BaSrB2S5 (P1); DFT-PBEsol; incompressibility 20 GPa
SrAcGaO4 (I4mm); DFT (r2SCAN); cell volume per atom 13.9 Å3/atom
Na2InLaIBr5 (P1); DFT (r2SCAN); D_calc 3.807 g/cc; mean nearest-neighbour distance 2.984 Å; unit-cell parameter a 7.603 Å; b-axis length 7.715 Å; cell parameter along the c axis 8.241 Å; average nearest-neighbor distance at the 6-coordinate La site 3.001 Å
HfTaMo2 (P4/mmm); PET-OMAD-S (machine-learned potential); cell volume per atom 17.0 Å3/atom
Al2PSb (Pmc21), at a pressure of 6 GPa; DFT (r2SCAN); cell volume per atom 22.9 Å3/atom
MgInIBrCl (Pmmm); hybrid DFT (HSE06); D_calc 4.109 g/cc; mean nearest-neighbour distance 2.822 Å; average bond length from Br to its 2 closest atoms 2.671 Å; average bond length from I to its 2 closest atoms 2.967 Å
LaIr2 (Fd-3m); optPBE-vdW; electronic density of states near the Fermi level (within about 0.2 eV) 0.576 states/eV per atom
KBiIn2I5Cl (P1); PET-MAD-S 1.6 (machine-learned potential); lowest zone-center optical phonon frequency (negative if imaginary) 26.51 1/cm
cubic magnesium peroxide, ε_biax = -3% in the (001) plane; HISS; cell volume per atom 8.9 Å3/atom
Cs2PdSe2 (Immm); DFT-PBEsol; lowest zone-center optical phonon frequency (negative if imaginary) 43.03 1/cm
TaNb2Mo5 (I4/mmm), -1% biaxial strain in the (001) plane; rev-vdW-DF2; cell volume per atom 16.3 Å3/atom
NiAl7 (Fm-3m), at the lattice parameters of TiAl7; rSCAN (remark: doubtful: the k-mesh, or the interpolation on it, may be too coarse); electronic density of states near the Fermi level (within about 0.2 eV) 0.466 states/eV per atom
Mg5STe4 (R3m); MACE-MPA-0 (machine-learned potential); incompressibility 41 GPa
Co2RuSi2 (I4/mmm), ε_biax = +1% in the (001) plane; hybrid DFT (HSE06); cell volume per atom 12.0 Å3/atom
ScSb2Se2S2Br (C2/m); r²SCAN+D3(BJ); lowest zone-center optical phonon frequency (negative if imaginary) 43.27 1/cm
Cd2MnS3 (P63mc), on the lattice of Cd2ZnS3; DFT (r2SCAN) (remark: without LO-TO splitting); ω_max(Γ) 340 1/cm
CsYS2O8 (P-3m1); DFT-PBEsol; lowest zone-center optical phonon frequency (negative if imaginary) -46.62 1/cm; average electronic part of the relative permittivity 2.453; directionally averaged long-wavelength refractive index 1.566; optical birefringence (extraordinary minus ordinary) -0.024
BaSi6N8O (Imm2), ε_biax = -2.4% in the (001) plane; CHGNet 0.3.0 (machine-learned potential); energy relative to the unstrained structure 14.18 meV per atom; ⟨σ∥⟩ (tension positive) -7.926 GPa
SrFe2O6 (P-31m); PBEsol+U (remark: not the ground state); largest atomic spin magnetic moment 2.687 Bohr magnetons
Ta3Nb3As3Sb2P (C2); hybrid DFT (HSE06); formation energy from the elements -0.59 eV per atom
aluminum arsenate (I-4), ε_biax = +2% in the (001) plane; CHGNet 0.3.0 (machine-learned potential); cell volume per atom 17.3 Å3/atom [expt.: unstrained AlAsO4 (P3121): volume = 13.68 Å³/atom (diffraction)]
SbInSe3 (R3c); DFT (r2SCAN); formation energy from the elements -0.42 eV per atom
BeAg2PbTe3Se (P1); DFT (r2SCAN); electronic density of states near the Fermi level (within about 0.2 eV) 0.100 states/eV per atom
Mg6SSe2Te3 (Pm), -1.2% biaxial strain in the (100) plane; PBE0; theoretical bandgap 3.41 eV
Ti6PtSn (Pm-3); hybrid DFT (HSE06) (remark: doubtful: it includes the strain energy of another functional's geometry); formation energy from the elements -0.51 eV per atom
ZrTiMo2N2 (Pm); WC; electronic density of states near the Fermi level (within about 0.2 eV) 0.572 states/eV per atom
ScCdNi4 (F-43m), uniaxially strained by -1% along [001]; DFT (r2SCAN); lowest zone-center optical phonon frequency (negative if imaginary) 136.0 1/cm
PbAl2ZrO6 (P-3m1); DFT-PBEsol (remark: doubtful); average electronic part of the relative permittivity 5.381; directionally averaged long-wavelength refractive index 2.320
Pb2MnO2Cl2 (I4/mmm); DFT (LDA); electronic density of states near the Fermi level (within about 0.2 eV) 0.334 states/eV per atom; spin polarization near EF -59.71 %; largest atomic spin magnetic moment 3.917 Bohr magnetons
Hf2Mo2CN2 (Imm2); DFT-PBEsol (remark: without LO-TO splitting); ω_max(Γ) 631 1/cm
MoW3O12 (Pm), +0.8% biaxial strain in the (001) plane; DFT-PBEsol (remark: without LO-TO splitting); ω_max(Γ) 1018 1/cm
TaRh4Al5 (P4/mmm), on the lattice of TaNi4Al5; DFT-PBEsol; phonon-induced electrical resistivity parallel to the basal plane at room temperature 8.599 μΩ·cm; ρph(300 K) along c 11.93 μΩ·cm; electron-phonon interaction constant lambda 0.166; electron mean free path at room temperature 25.51 nm